Computed values

Ca2CdP2 [Cmc2_1, No. 36] by r2SCAN => ρ 3.56 g/cm³, energy relative to competing phases -49 meV per atom, cohesive energy (E_coh) 3.49 eV atom⁻¹
ordered TiGe0.25Si0.75 [P2_1/m, No. 11] by r2SCAN => E_form -0.75 eV atom⁻¹
half-Heusler NiSbZn, (100) face, spin-paired calculation by r2SCAN => work function 4.33 eV
Mg2ZrO4 [C2/m], interstitial Ti by r²SCAN, against HSE06's band edges => donor energy level below the bottom of the conduction band 0.61 eV, depth of the defect's deepest level from the nearer band edge 2.62 eV
GePbS2 [P2_1/c, No. 14] by r²SCAN+rVV10 => net magnetic moment μ 0.00 μB/atom
BaGaLaO4 [P2_12_12_1, No. 19] by an estimate of Ce³⁺'s light (r²SCAN+U ΔSCF and a learned potential's force constants, scaled to measurement) => estimated E_em (Ce³⁺, 5d→4f) 2.87 eV
BaP2Pd2Th [P-3m1, No. 164] by r2SCAN => net magnetic moment μ 0.00 μB/atom
Cu2Sb-type AlGeMn, (001) face by RPBE (remark: on (001), next to Al and Ge) => DFT-RPBE H2 dissociation barrier starting from the gas-phase molecule 0.56 eV, RPBE transition-state energy for H2 dissociation 0.56 eV, E_ads(dissociated H2, adjacent fragments, RPBE) -0.10 eV
Ge3Ta4V [I4/mcm, No. 140] by r2SCAN => ρ 13.00 g/cm³, energy relative to competing phases 10 meV per atom, cohesive energy (E_coh) 6.44 eV atom⁻¹, electronic density of states at the Fermi level N(E_F) 0.35 per eV per atom
Li2O6TeZr [R3, No. 146] by HSE06 => computed energy band gap 4.99 eV [experimental value: band gap 4.08 eV]
Ag2Ga [P-62m] by r²SCAN+rVV10 => ρ 9.60 g/cm³, energy relative to competing phases -3 meV per atom, cohesive energy (E_coh) 3.14 eV atom⁻¹, electronic density of states at the Fermi level N(E_F) 0.30 per eV per atom
Ca3NPt [Pnma, No. 62] by r2SCAN => formation energy E_f of the most favorable swap defect between two different elements 3.11 eV
CrZrSbO6 [P42nm], neutral O vacancy, O-rich by r²SCAN+U => formation enthalpy 4.34 eV
LiCu2SbS4 [I-42m], gap: HSE06, wavelength: 589, thickness: 500 by r²SCAN with independent particles and HSE06's gap, where absorption reaches 1 per μm => photon energy at which the absorption coefficient reaches 1 μm⁻¹ 1.27 eV
Co5Ga6 [Immm, No. 71], (001) face by r2SCAN => work function 4.50 eV
InSSc3 [Pnma, No. 62], (203) face by r²SCAN+rVV10 => E_surf 1.40 J/m2
Al4Am2CoGe2 [I4/mmm, No. 139] by r2SCAN => largest local moment 6.34 μB, magnetization 0.00 T, spin polarization ratio at the Fermi energy (absolute value) 0.00 %, magnetic energy difference ΔE = E_other − E_FM (lowest-energy other order) -24 meV per magnetic atom
ReSiTa [Ima2, No. 46], (101) face by r2SCAN => E_surf 2.26 J/m2
GeLaRh [P4/nmm, No. 129], spin-paired calculation by r²SCAN+rVV10 => atomic volume 21.6 Å3/atom
CuHfRbS3 [Cmcm, No. 63] by r2SCAN => computed min. direct gap 0.98 eV [experimental value: band gap 1.7 eV (powder, diffuse reflectance)]
Co3CdN [Pm-3m], (100) surface by r2SCAN => H adsorption energy (r2SCAN) -0.50 eV, S adsorption energy (r2SCAN) -2.194 eV, r2SCAN adsorption energy of H relative to that of S 1.70 eV
AgCd2GaS4 [Pmn21] by r²SCANh => computed energy band gap 2.24 eV [experimental value: optical gap 2.15 eV (orthorhombic, 300 K)]
V4Zn5 [I4/mmm, No. 139] by r²SCAN+rVV10 => ρ 7.23 g/cm³, energy relative to competing phases 17 meV per atom, cohesive energy (E_coh) 3.21 eV atom⁻¹, electronic density of states at the Fermi level N(E_F) 0.59 per eV per atom
Ca8Mn15Sb16Sn [Cm, No. 8] by r²SCAN+rVV10 => ρ 5.08 g/cm³, energy relative to competing phases 31 meV per atom, cohesive energy (E_coh) 3.53 eV atom⁻¹
chalcopyrite CdGeP2 [I-42d] by r2SCAN => abs(E_c↑ − E_c↓) 0.00 eV, CB to CB+1 separation ΔE at the CBM k-point 0.49 eV, closest approach in energy of the top valence band to the next lower band around the VBM 0.15 eV, minimum eigenvalue of the hole effective-mass tensor 0.22 m0, highest hole effective mass in any crystal direction 0.47 m0, splitting between the spin-up and spin-down valence band maxima 0.00 eV
monoclinic Ag2Mo2O7 [P21/c] by r2SCAN => E_form -1.60 eV atom⁻¹
Li3P2Sr [C2/m, No. 12] by r2SCAN => atomic volume 18.3 Å3/atom
N2SnY3 [P6_3/mmc, No. 194], (10-12) face by r2SCAN => work function 3.07 eV
O3RhSr [I4/mcm, No. 140] by r2SCAN => net magnetic moment μ 0.20 μB/atom
C3N2Ti8 [C2/m, No. 12], Fe interstitial (Fe_i) by PBEsol => binding energy E_b of one inserted Fe atom -2.88 eV, volume occupied by a single inserted Fe atom 11.6 Å^3, net spin moment change of the simulation cell after inserting one iron atom 0.00 μB
O3SrZn2 [Pmn2_1, No. 31] by r2SCAN => net magnetic moment μ 0.00 μB/atom
Nb3Sb2Te5 [Pm-3m, No. 221] by r²SCANh => computed min. direct gap 1.05 eV, computed E_g (with SOC) 0.96 eV, ρ 8.02 g/cm³, energy relative to competing phases -8 meV per atom